Calculated properties

Compound	Symmetry	Case	Method	Result	measured
SnO	P21/c	-	r²SCAN+U+rVV10	volume 19 Å³ per atom	SnO (P4/nmm): volume = 18.13 Å³/atom (296 K, diffraction)
TiO(CO3)	Pnma	-	r²SCAN+rVV10	formation energy -2.3 eV per atom	-
CuAg$_{2}$P	P6$_{3}$cm, #185	-	r²SCAN+rVV10	formation energy 0.1 eV per atom	-
Os$_{4}$Sb	P2$_{1}$/m, #11	no spin	r2SCAN	formation energy 0.2 eV per atom	-
MoO$_{2}$	P2$_{1}$/c, #14	-	r²SCAN+rVV10	net magnetic moment 0.0 μB per atom	-
Mo$_{5}$P$_{3}$	Amm2, #38	-	r²SCAN+rVV10	formation energy -0.3 eV per atom	-
K$_{2}$Na$_{3}$B$_{3}$	P6/mmm, #191	-	r2SCAN	volume 30 Å³ per atom	-
Cs$_{3}$In$_{5}$Ga$_{4}$	I$\bar{4}$m2, #119	-	an optimally tuned hybrid (PBE-based, with a spin-orbit correction)	calculated excess of the least direct gap over the band gap, by the optimally tuned hybrid 0.21 eV	-
FrK2As	P-3m1	-	AFQMC on the volume (with the RPA's size correction)	volume by AFQMC 40.79 Å³ per atom; correction by AFQMC to the volume -3.5 %	-
CsNiO$_{2}$	C2/m, #12	double counting: following, bands: pbesol, kelvin: 600	PBEsol+DMFT at 600 K, paramagnetic	gap of the paramagnet by DMFT 1.8 eV; paramagnet's largest lasting local moment along one axis by DMFT 1.05 μB; largest instantaneous local moment along one axis by DMFT 1.35 μB	-
B$_{6}$P(10$\bar{1}$4) slab	R$\bar{3}$m, #166	-	r2SCAN	surface energy 3.3 J/m²	-
Cs$_{3}$Fe$_{3}$Os$_{4}$O$_{16}$	P$\bar{4}$3m, #215	-	r²SCAN+U	largest atomic moment 3.59 μB; magnetisation 0.07 T; lead of parallel spins over the best other order -342 meV per magnetic atom	-